Computed values

compound  space group  case  functional  theoretical energy band gap [eV]  experimental value
NiAgCu3  R3m  (11-20) surface plane, 7.8 Å film  r2SCAN  0.0  -
Ta2AgAl3  P6_3/mmc  (10-10) surface plane, 13.4 Å film  SOGGA  0.0  -
W4Mo4Cr  Fmmm  (001) surface plane, 13.2 Å film  HSE12s  0.0  -
trigonal potassium hexahydridosilicate  -  -  PBEsol+D3(BJ)  1.5  -
Li2SrGeS4  I-42m  -  HSE06  3.2  band gap 3.75 eV (powder, optical absorption edge)
SrCa4Mg  P4/mmm  -  PBEsol  0.0  -
NaDySe2  R-3m  (11-20) surface plane, 4.1 Å film  SCAN+rVV10  0.6  -
InGa3Se4  Cm  -  SCAN+rVV10  1.1  -